First-principles data

We ran r2SCAN meta-GGA on the cesium cobalt chloride CsCoCl3 [P6_3/mmc, no. 194] (+0.75% (0001) biaxial strain) and found that its strain along the (0001) plane normal is -0.184 %. We ran r2SCAN meta-GGA on CaBaGeS4 [P2_1/m, no. 11] (-3% strain applied along the [100] axis) and found that its lattice parameter along the a axis is 6.454 Å, its cell length b is 6.797 Å, its c-axis lattice parameter is 8.491 Å, its volumetric mass density is 3.547 g/cm^3, its average distance from each atom to its closest neighbor is 2.411 Å and its smallest first-neighbour distance of calcium is 2.817 Å. We ran r2SCAN meta-GGA on CoSc2CGe [C2/m, no. 12] and found that its volumetric mass density is 5.513 g/cm^3, its average distance from each atom to its closest neighbor is 2.291 Å, its lattice parameter along the a axis is 9.948 Å, its cell length b is 3.505 Å, its c-axis lattice parameter is 9.138 Å and its interaxial angle β in the conventional cell is 118.0 °. When B1 ZrN is calculated with PET-OMat-S (machine-learned potential), the volume is 12.1 Å^3/atom. Measurements on ZrN (Fm-3m) find a volume of 11.99 Å³/atom (diffraction).